First-principles data

formula	symmetry	experiment	functional	result
orthorhombic CaIn₂O₄	Pnma, orthorhombic	-	r2SCANh	E_f -2.27 eV atom⁻¹
orthorhombic perovskite LaScO₃	-	volume 13.31 Å³/atom (diffraction)	r2SCANh	mean atomic volume 13.3 Å3/atom
monoclinic Cu₂CdSiTe₂Se₂	C2, monoclinic	-	r2SCAN+rVV10	crystallographic density D_x 5.72 g/cm^3; energy relative to competing phases 24 meV atom⁻¹; atomisation energy per atom 3.42 eV atom⁻¹
tetragonal NaZn₂GaTe₄	I-42m, tetragonal	-	AMSET without the carriers' screening of phonons (r2SCAN's bands fitted to HSE06's, with spin-orbit coupling)	Fröhlich scattering fraction for holes in the impurity-free crystal at 600 K 95 %; ratio of the maximum p-type power factor along the best axis to the worst-axis power factor at the same carrier concentration (AMSET, 600 K) 1.0; maximum p-type power factor along the best axis at 600 K from AMSET 10.5 μW/(cm K²); AMSET electrical conductivity at 600 K for a hole concentration of 10¹⁹ cm⁻³ 23 S/cm; μ_h (p = 10¹⁹ cm⁻³, 600 K, AMSET) 14 cm²/Vs